Computed values

At the r²SCAN+rVV10 level, orthorhombic Sm₂TlTe (Cmcm) shows a formation energy of -1.14 eV per atom. At the r²SCAN level, monoclinic Sr₂ZnO₃ (C2/c) shows a degree of elongation of the equilibrium particle shape of 1.09, a degree of flatness of the equilibrium particle shape of 1.218, a proportion of the equilibrium particle surface occupied by the dominant facet type of 25 %, an area-averaged γ of the equilibrium crystal shape (ECS) of 0.91 J m⁻², a formation energy of a 5 nm nanoparticle of -2.423 eV per atom and an ECS sphericity of 0.92. At the r²SCAN level, trigonal Ti₅N₄ (P3̄m1) shows a formation energy of -1.79 eV per atom. At the r²SCAN+rVV10 level, monoclinic Ge₂SiSe₆ (C2/c) shows a theoretical density of 4.42 g/cc, an energy above the convex hull of competing phases of 36 meV per atom and a cohesive energy of 3.57 eV per atom. In experiments on ZnAs2 (monoclinic, P21/c), the band gap is 1.05 eV (exciton optical spectroscopy). At the HSE06 level, tetragonal zinc diarsenide (I4₁22) shows a calculated VBM–CBM gap of 1.10 eV. According to r²SCAN, trigonal LaAl₂Ge₂ (P3̄m1) has a shear modulus of 39 GPa and an elastic modulus (E) of 99 GPa. According to r²SCAN+rVV10, tetragonal W₂CuAl₅ (P4/mmm) has a degree of elongation of the equilibrium particle shape of 1.04, a degree of flatness of the equilibrium particle shape of 1, an area-averaged γ of the equilibrium crystal shape (ECS) of 2.31 J m⁻², a formation energy of a 5 nm nanoparticle of 0.109 eV per atom and an ECS sphericity of 0.94. At the r²SCAN level, triclinic Sr₄CoIr₃O₁₂ (P1̄) shows a magnetization M of 0.40 μB/atom. Measurements on LaMn2Si2 (I4/mmm) find an ordered moment of 2.4 μB (for Mn, roughly, the total moment in a canted structure, at 2 K, by neutron diffraction) and a saturation moment per atom of 0.616 μB (ThCr2Si2 type, powder, 4.2 K, at 20 kOe, Faraday method). At the GGA-PBEsol level, LaMn2Si2 (I4/mmm) (remark: the magnetic order is undecided) shows a largest atomic magnetic moment of 1.75 Bohr magnetons, a saturation magnetization of 0.00 T, an absolute DOS spin polarization at EF of 0.00 % and an energetic preference for ferromagnetism over the lowest-lying alternative ordering of -3 meV per magnetic atom. According to r²SCAN+rVV10, the neutral Al vacancy in orthorhombic YAlC (Cmcm) (Al-rich regime) has an E_form of 3.27 eV. At the r²SCAN level, orthorhombic FeSiB (Pnnm) shows a mean atomic volume of 10.8 A^3/atom. According to r²SCAN, the (0001) rhombohedral Ba₂Hf₂Ta₁₃O₃₂ surface (R3̄) has a surface energy per unit area of 1.19 J m⁻². Experiment gives PbFe3(PO4)(SO4)(OH)6 (R3m) a density of 4.295 g/cm³ (corkite). At the r²SCAN+U level, corkite (PbFe₃(PO₄)(SO₄)(OH)₆) shows a theoretical density of 4.28 g/cc and an energy above the convex hull of competing phases of -8 meV per atom. At the DD-r²SCANH with spin-orbit coupling level, Cu2CdSiSe4 (Pmn21) shows a bandgap difference (lowest direct − fundamental, DD-r2SCANH) of 0.00 eV. According to r²SCAN, trigonal SrZrTeO₆ (P312) has a theoretical density of 5.00 g/cc, an energy above the convex hull of competing phases of 24 meV per atom and a cohesive energy of 5.51 eV per atom. According to band alignment (HSE06, as a correction to r²SCAN+rVV10), the (110) tetragonal AgCd₂AlTe₄ surface (I4̄2m) (remark: about 0.3 eV less on a face of like energy) has an E(O₂/H₂O) − EV (HSE06, pH 7) of 0.45 eV. According to r²SCAN+rVV10, orthorhombic Cd₄Se₃S (Pmm2) has a mean atomic volume of 27.5 A^3/atom. At the the study of adsorption in HSE06 (starting from r²SCAN's structures) level, the (001) tetragonal BaSc₂Bi₂O surface (P4/mmm) shows a HSE06-calculated hydrogen adsorption energy ΔE_H of 0.78 eV. At the r²SCAN+rVV10 level, monoclinic Ag₁₂Zn₁₂PdIn₁₁Se₃₆ (Cm) shows a magnetization M of 0.00 μB/atom. At the r²SCAN level, trigonal Zr₄₈C (P3̄1m) (non-spin-polarized) shows a formation energy of -0.03 eV per atom. According to r²SCAN, monoclinic Sr₂Ti₃O₈ (C2/m) (temperature: 700, phases: crystal) has a mean atomic volume of the crystalline phase from first-principles MD at 700 K of 13.74 A^3/atom. Experiment gives Na2UO4 (phase not stated) a density of 5.51 g/cm³. According to HSE06, Na2UO4 (Pbam) has a calculated Eg (direct) of 3.94 eV, a bandgap calculated with spin–orbit coupling (SOC) of 3.60 eV, a theoretical density of 5.91 g/cc and an energy above the convex hull of competing phases of -23 meV per atom. At the G0W0@r²SCAN (with r²SCAN's spin-orbit coupling added) level, rhombohedral Cd₄ZnTe₅ (R3m) shows a calculated Eg^dir (G0W0+SOC) of 1.52 eV and a calculated direct QP gap minus fundamental QP gap (G_0W_0, SOC included) of 0.00 eV. Experimentally, MgPt3 (Pm-3m) has a formation enthalpy of -178 kJ/mol (powder, 298 K, solution calorimetry in tin). According to revTPSS, L12 MgPt₃ has a formation energy of -0.53 eV per atom. In experiments on CaCu2Si2 (I4/mmm), the volume is 16.32 Å³/atom (diffraction). At the r²SCAN level, CaCu2Si2 (I4/mmm) shows a mean atomic volume of 16.1 A^3/atom. At the r²SCAN+rVV10 level, tetragonal Sr₂NbO₄ (I4/mmm) shows a degree of elongation of the equilibrium particle shape of 1.01, a degree of flatness of the equilibrium particle shape of 1, an area-averaged γ of the equilibrium crystal shape (ECS) of 1.068 J m⁻² and a formation energy of a 5 nm nanoparticle of -2.978 eV per atom. According to r²SCAN, ZrFe4Al8 (I4/mmm) has a mean atomic volume of 14.1 A^3/atom. According to HSE06, orthorhombic Cs₂Pt₃Se₄ (Fmmm) has a calculated VBM–CBM gap of 2.16 eV. According to r²SCAN+rVV10, monoclinic Sc₃AsTe₂ (C2/m) has a shear modulus of 46 GPa and an elastic modulus (E) of 115 GPa. According to r²SCAN, orthorhombic MoPd (Pmma) has a B0 of 247 GPa. According to r²SCAN, Reuss's bound at 300 K, NaBiTi2O6 (R3) has a bulk modulus in the Reuss approximation at T = 300 K from the r2SCAN meta-GGA of 108.3 GPa. At the r²SCAN level, rhombohedral Cd₄TeS₃ (R3m) shows a theoretical density of 5.07 g/cc, an energy above the convex hull of competing phases of 40 meV per atom and a cohesive energy of 2.63 eV per atom.